* orthorhombic Li1 Mn1 O4 P1 (Cmcm), Cu at the Mn position, 1/4 substitution: DFT-PBEsol (remark: not the ground state) unit cell dimension a 5.591 Å, unit-cell edge length b 8.201 Å, c 6.203 Å, mean dopant–neighbour distance over the 6 closest atoms 2.171 Å, change in average atomic volume -1.790 %
* rhombohedral Ge1 Si1 (R3m): DFT-r2SCAN unit cell dimension a 3.924 Å, c 76.85 Å
* KV5S8 (C2/m): DFT-r2SCAN unit cell dimension a 17.95 Å, unit-cell edge length b 3.469 Å, c 8.545 Å
* orthorhombic Cd2 Mg1 O3 (Cmc2₁): DFT-HSE06 unit cell dimension a 10.53 Å, unit-cell edge length b 6.067 Å, c 5.483 Å, density ρ 5.633 g/cm3, average nearest-neighbour interatomic distance 2.044 Å, smallest interatomic separation 1.969 Å
* orthorhombic C6 Si5 Sn1 (Pmm2): DFT-r2SCAN unit cell dimension a 3.153 Å, unit-cell edge length b 9.505 Å, c 4.466 Å
* tetragonal Fe1 La1 P2 Ru1 (I4̄m2), Zr at the La position, 1/5 substitution: DFT-r2SCAN unit cell dimension a 3.916 Å, c 10.55 Å, mean dopant–neighbour distance over the 16 closest atoms 3.186 Å, change in average atomic volume -4.239 %
* hexagonal Ge3 Hf1 La1 (P6₃/mmc): DFT-r2SCAN unit cell dimension a 6.410 Å, c 6.150 Å, density ρ 8.123 g/cm3, average nearest-neighbour interatomic distance 2.707 Å, smallest interatomic separation 2.529 Å
* tetragonal Mg2 P2 Pd5 (P4/mmm), Ag at the Pd position (14-fold site), 1/20 substitution: DFT-r2SCAN unit cell dimension a 4.054 Å, c 8.424 Å, mean dopant–neighbour distance over the 14 closest atoms 2.914 Å, change in average atomic volume 0.536 %
* stannite-type CuZn₂GaS₄, Br at the S position, x_Br = 25%: DFT-r2SCAN unit cell dimension a 5.500 Å, c 11.24 Å, mean dopant–neighbour distance over the 4 closest atoms 2.662 Å, change in average atomic volume 11.11 %
* tetragonal Mg₂TiO₄, Sc at the Ti position, 1/4 substitution: DFT-r2SCAN unit cell dimension a 5.994 Å, c 8.486 Å, mean dopant–neighbour distance over the 6 closest atoms 2.089 Å, change in average atomic volume 1.795 %
* orthorhombic Ge1 Ir1 (Pnma): DFT-r2SCAN unit cell dimension a 5.565 Å, unit-cell edge length b 3.581 Å, c 6.279 Å, density ρ 14.06 g/cm3, average nearest-neighbour interatomic distance 2.478 Å, smallest interatomic separation 2.478 Å; vs measured: a = 5.605, b = 3.484, c = 6.296 Å (orthorhombic MnP-type, Pnma setting, single crystal X-ray diffraction, on the paper's own axes)
* tetragonal Fe1 Mg2 Rh4 Zr1 (P4/mmm), Cu at the Mg position (site 1 of 2), 1/8 substitution: DFT-r2SCAN unit cell dimension a 4.384 Å, c 6.184 Å, mean dopant–neighbour distance over the 8 closest atoms 2.626 Å, change in average atomic volume -0.771 %
* monoclinic Co1 Mo5 Ru8 (Cm), W at the Mo position (next to 8 Mo and 4 Ru), 1/15 substitution: DFT-r2SCAN unit cell dimension a 22.65 Å, unit-cell edge length b 2.721 Å, c 6.398 Å, mean dopant–neighbour distance over the 12 closest atoms 2.761 Å, change in average atomic volume 0.070 %
* CoNi7Ge4 (Pm), Cu substituting for Ni (site 2 of 7), 1 in 14: DFT-r2SCAN unit cell dimension a 5.110 Å, unit-cell edge length b 3.776 Å, c 7.201 Å, mean dopant–neighbour distance over the 13 closest atoms 2.600 Å, change in average atomic volume 0.656 %
* orthorhombic perovskite MgTiO₃: DFT-HSE06 unit cell dimension a 5.254 Å, unit-cell edge length b 7.384 Å, c 5.033 Å, density ρ 4.088 g/cm3, average nearest-neighbour interatomic distance 1.963 Å, average distance between Ti and its 6 nearest neighbours 1.948 Å; vs measured: MgTiO3 (R-3): density = 3.85 g/cm³
* orthorhombic Mg2 O4 Si1 (Cmc2₁), Y at the Mg position (4-fold site), 1/12 substitution: DFT-r2SCAN unit cell dimension a 2.825 Å, unit-cell edge length b 9.564 Å, c 9.449 Å, mean dopant–neighbour distance over the 4 closest atoms 2.235 Å, change in average atomic volume 5.175 %